Calculated properties

Compound, Space group, Case, Method, Remark, Result, measured
monoclinic Co2InSb, "P21, no. 4", -, DFT (PBEsol), "doubtful: the average over energy may be far from the value at the Fermi level itself, and can even change the other way", mean density of states in a window of roughly ±0.2 eV centred on E_F 0.597 states/eV per atom, -
orthorhombic HfSiO4 (hafnium orthosilicate), "Cmmm, no. 65", "+2.4% (100) biaxial strain, out-of-plane dimension fixed", DFT (PBE), without LO-TO splitting, highest Γ-point phonon frequency 779 cm⁻¹, "unstrained HfSiO4 (I41/amd): highest zone-centre phonon 1022 cm⁻¹ (powder, Raman spectroscopy)"
Sc3Al2N5, Immm, -, DFT (PBEsol), -, ΔE_f -1.71 eV per atom, -
rhombohedral La2PbTiO6, "R-3, no. 148", (0001) in-plane biaxial strain of +3.6%, MACE-MPA-0+D3(BJ) (machine-learned potential), -, strain energy per atom 35.48 meV/atom; average of the two in-plane principal stresses (tension taken as positive) 9.978 GPa, -
TiNbO4, P-4m2, -, DFT (PBE), -, mean density of states in a window of roughly ±0.2 eV centred on E_F 0.651 states/eV per atom; spin polarization near the Fermi level 89.27 %; largest single-site spin moment (m_max) 0.434 μB, -
trigonal AlB3N2Sb2, "P3m1, no. 156", -, rev-vdW-DF2, -, cell volume per atom 14.6 Å³/atom, -
tetragonal Ir5Sn7, "I4mm, no. 107", -, PET-OMAD-S (machine-learned potential), -, cell volume per atom 19.7 Å³/atom, -
LiLaGeP2, Pmmm, -, SCAN, -, computed band gap E_g 0.00 eV, -
Hf2Ti5N7, Immm, -1.2% biaxial strain in the (001) plane, PET-OMAD-S (machine-learned potential), -, strain energy per atom 4.468 meV/atom; average of the two in-plane principal stresses (tension taken as positive) -6.197 GPa, -
tetragonal Mn (manganese metal), "I4/mmm, no. 139", -, DFT (LDA), -, total magnetic moment per atom 0.00 Bohr magnetons per atom, -
chalcopyrite copper aluminum telluride, -, uniaxial strain ε = +1.2% along [110], DFT (PBE), without LO-TO splitting, highest Γ-point phonon frequency 304 cm⁻¹, -
trigonal Ga3PAsSb, "P3m1, no. 156", -, PET-MAD-S 1.6 (machine-learned potential), without LO-TO splitting, highest Γ-point phonon frequency 342 cm⁻¹, -
Fe3TeO6, R3, "+1.5% uniaxial strain along [0001], other dimensions held", DFT (PBE), -, mean distance to the closest neighbouring atom 2.015 Å; shortest Fe–neighbor distance in the first coordination shell 1.962 Å; first-shell Fe bond distance (max.) 2.162 Å, -
Cr3Se4, -, "two-dimensional crystal, uniaxial strain ε_xx = +1%, x ∥ shortest lattice vector", DFT (LDA), -, "mean density of states in a window of roughly ±0.2 eV centred on E_F 0.472 states/eV per atom; spin polarization near the Fermi level 87.85 %; largest single-site spin moment (m_max) 3.833 μB; strain energy per atom 0.503 meV/atom; in-plane uniaxial stress (+ tensile, − compressive) 1.102 N/m", -
MnCoNi2B4, Pm, -, DFT (PBE), -, "calculated density 7.120 g/cc; mean distance to the closest neighbouring atom 1.962 Å; length of lattice vector a 3.971 Å; lattice parameter b 3.009 Å; c-axis lattice parameter 5.358 Å; ∠(a, c) of the conventional cell 90.55 °", -
orthorhombic Fe2C (diiron carbide), "Pnnm, no. 58", (100) in-plane biaxial strain of +1.5%, BLYP, -, mean density of states in a window of roughly ±0.2 eV centred on E_F 0.821 states/eV per atom; spin polarization near the Fermi level -54.22 %; largest single-site spin moment (m_max) 1.608 μB, -